RPBE predicts that Li (Im-3m) has a bulk modulus B0 of 13 GPa. Experiment gives it a bulk modulus of 11.6 GPa (300 K). r2SCAN predicts that Sr3Ga3TaSi2O14 (P321) (geometry optimized at the r²SCAN+rVV10 level) (remark: of the electrons alone, at long wavelengths) has a refractive index n of 1.80 and an optical birefringence of 0.0603. LDA predicts that CeSi (Pnma) has an average volume per atom of 22 Å³ per atom. Experiment gives CeSi (Pnma) a volume of 24.42 Å³/atom (diffraction). PBE0 gives wulfenite (PbMoO4) (I41/a) (on the r2SCAN structure) a calculated Eg (direct) of 4.60 eV. r2SCAN+rVV10 predicts that gahnite (ZnAl2O4) has a highest Γ-point phonon frequency including LO-TO splitting of 836 cm⁻¹. r2SCAN+rVV10 gives HfPtSn (F-43m) a lattice constant a of 6.323 angstrom. In experiments on it, a = 6.31 Å (diffraction). optB88-vdW, Reuss's bound, as under hydrostatic pressure predicts that aragonite-type SrCO3 has a bulk modulus B0 of 62 GPa. In the lab, it shows a bulk modulus of 64 GPa (Brillouin scattering). B3LYP gives inverse spinel CoGa2O4 (Imma) (remark: of the electrons alone, at long wavelengths) a refractive index n of 2.00 and an optical birefringence of 0.0229. Experiment gives CoGa2O4 (spinel, Fd-3m) a refractive index of 2.212 (single crystal, at 300 nm, ellipsometry). r2SCAN gives pyrite-type MnS2 an energy required to separate the solid into free neutral atoms of 3.75 eV atom⁻¹. PBEsol, Reuss's bound at 300 K, on the crystal relaxed again in that gives bromellite (BeO) a bulk modulus B0 of 207 GPa. When it is measured, the bulk modulus is 220.1 GPa (wurtzite). LAK, Reuss's bound, as under hydrostatic pressure gives triclinic CuWO4 a bulk modulus B0 of 85 GPa. In the lab, it shows a bulk modulus of 139 GPa (triclinic cuproscheelite, high-pressure powder x-ray diffraction). MS2 predicts that Cr2GaC (P63/mmc) has an E_f of -0.1 eV atom⁻¹. an optimally tuned hybrid with spin-orbit coupling gives GaF3 (R-3c) (at the r²SCAN equilibrium geometry) a calculated band gap of 10.9 eV. As measured, GaF3 (R-3c) has a band gap of 9.6 eV (rhombohedral). vdW-DF2 gives hexagonal FeGe an average volume per atom of 16 Å³ per atom. Experiment gives FeGe (P213) a volume of 12.89 Å³/atom (diffraction). optB88-vdW gives C54 TiSi2 an average volume per atom of 14 Å³ per atom. Experiment gives TiSi2 (Fddd) a volume of 14.14 Å³/atom (diffraction). r2SCAN0 predicts that zircon-type LuVO4 (I41/amd) (on the r2SCAN structure) has a calculated Eg (direct) of 5.53 eV. As measured, it has a band gap of 3.79 eV (normal-incidence reflectance maximum).